Computed values

Formula	Case	measured	Method	Remark	Highest zone-center phonon [cm-1]
6H-silicon carbide	uniaxial strain ∥ [0001]: +1.6%	unstrained SiC (3C (zinc blende), F-43m): highest zone-centre phonon 797.5 cm⁻¹ (292 K, FTIR reflectance)	GGA-PBEsol	without LO-TO splitting	906